With DFT-r2SCAN, we obtain for AlNb$_{4}$GeC$_{2}$ (11$\bar{2}$0) [P$\bar{6}$m2] (slab thickness = 7.9 Å) a N(E) within ~0.2 eV of E$_{F}$ of 0.571 states/eV per atom.

With DFT-PBEsol, we obtain for a neutral tellurium-on-yttrium antisite (11-fold site) in AlY$_{6}$Te$_{2}$ [P$\bar{6}$2m] (vs. pure elements, 27 atoms/cell) a formation energy of -1.64 eV.

With DFT-PBEsol, we obtain for Pt$_{9}$TiHf$_{2}$ [P4/mmm] a N(E) within ~0.4 eV of E$_{F}$ of 0.419 states/eV per atom.

With DFT-r2SCAN, we obtain for Zr$_{2}$Hf$_{2}$CN (100) [Cmmm] (slab thickness = 7.5 Å) a work function Φ of 3.46 eV.

With AM05, we obtain for La$_{3}$B$_{4}$ [Immm] a N(E) within ~0.2 eV of E$_{F}$ of 0.671 states/eV per atom.

With DFT-PBEsol, we obtain for a tellurium-for-scandium substitution in zircon-type VScO$_{4}$ (substituted fraction x = 1/8) (remark: doubtful) a theoretical widest band gap in the vicinity of the Fermi level of 2.257 eV. Experimentally, undoped VScO4 (I41/amd) has an optical gap of 3.49 eV (77 K, lowest band of the luminescence excitation spectrum).

With HISS, we obtain for a zinc-for-copper substitution in CuRh$_{2}$Zr [P4/mmm] (substituted fraction x = 1/8) (remark: doubtful) a N(E) within ~0.4 eV of E$_{F}$ of 0.370 states/eV per atom.

With MS0, we obtain for a rhodium-for-chromium substitution (3-fold site) in Cr$_{23}$C$_{6}$ [Fm$\bar{3}$m] (substituted fraction x = 1/23) a N(E) within ~0.4 eV of E$_{F}$ of 0.779 states/eV per atom.

Calculations on a sheet of TiSTe [R-3m] (2 layers) with HSE06+D3(BJ) yield a N(E) within ~0.2 eV of E$_{F}$ of 0.286 states/eV per atom.

Calculations on a sulfur-for-bromine substitution (site 2 of 2) in ZrFeBr$_{6}$ [C2/m] (substituted fraction x = 1/24) with DFT-HSE06 (remark: doubtful) yield a theoretical widest band gap in the vicinity of the Fermi level of 1.678 eV.

With DFT-r2SCAN, we obtain for a film, in (100) orientation, of CuRhSr$_{2}$O$_{6}$ (t ≈ 10 Å, outermost O atoms replaced with C) a theoretical E$_{gap}$ of 0.00 eV.

With r²SCAN+D3(BJ), we obtain for IrTaSi [Pnma] a heat of formation of -0.91 eV/atom.

Calculations on a lithium-for-silicon substitution (site 1 of 2) in SiO$_{2}$ [P2$_{1}$2$_{1}$2$_{1}$] (substituted fraction x = 1/8) with PBEsol+SOC yield a net spin magnetic moment per cell of 3 μB, a maximum spin magnetic moment on a single atom of 0.562 μB and a largest orbital moment magnitude on any atom of 0.005 μB.

Calculations on Zn$_{2}$Hg$_{2}$CdTe$_{5}$ (100) [C2] (slab thickness = 20.0 Å) with DFT-r2SCAN yield an electron affinity of 4.47 eV.

Calculations on Zn$_{11}$PdCa [P$\bar{1}$] with DFT (LDA) yield a N(E) within ~0.4 eV of E$_{F}$ of 0.329 states/eV per atom.

Calculations on a vanadium-for-chromium substitution in Cr$_{2}$Ti [Fd$\bar{3}$m] (substituted fraction x = 1/16) with DFT-PBEsol yield a N(E) within ~0.4 eV of E$_{F}$ of 0.689 states/eV per atom.

With DFT-PBEsol, we obtain for ZrNbRh6 [P63/mmc] a N(E) within ~0.4 eV of E$_{F}$ of 0.819 states/eV per atom.

Calculations on HfSrP$_{2}$ (11$\bar{2}$0) [R3m] (slab thickness = 11.5 Å) with DFT (LDA) yield a work function Φ of 3.34 eV.

Calculations on the neutral gallium vacancy (site 2 of 2) in Ga$_{6}$InAs$_{7}$ [R3] (vs. pure elements, 28 atoms/cell) with DFT-PBEsol (remark: doubtful) yield a formation energy of 3.26 eV.

With SevenNet-0 (machine-learned potential), we obtain for MoZr$_{2}$B$_{6}$ [P6/mmm] (remark: without LO-TO splitting) a highest optical phonon frequency at Γ of 774 cm⁻¹.

Calculations on F substituting for Cl (site 2 of 2) in Na2AgPbCl6 [R3] (1 in 24) with DFT-r2SCAN yield a substitution energy E$_{sub}$ of -1.47 eV.

Calculations on a neutral Pd-on-Sb antisite in MgPt4PdSb [P4/mmm] (28-atom cell) with MVS yield a N(E) within ~0.4 eV of E$_{F}$ of 0.618 states/eV per atom.

With DFT-r2SCAN, we obtain for an arsenic-for-germanium substitution in CoIrFe$_{4}$Ge$_{2}$ [P$\bar{4}$m2] (substituted fraction x = 1/8) a unit cell dimension a of 4.074 angstrom, a cell parameter along the c axis of 5.893 angstrom, an average distance from the dopant site to its 14 nearest neighbors of 2.682 angstrom and a relative variation of the volume per atom of 0.042 %.

With MS-B86bl, we obtain for a lithium-for-beryllium substitution in HfBe$_{2}$ [P6/mmm] (substituted fraction x = 1/24) a substitution energy E$_{sub}$ of 1.84 eV.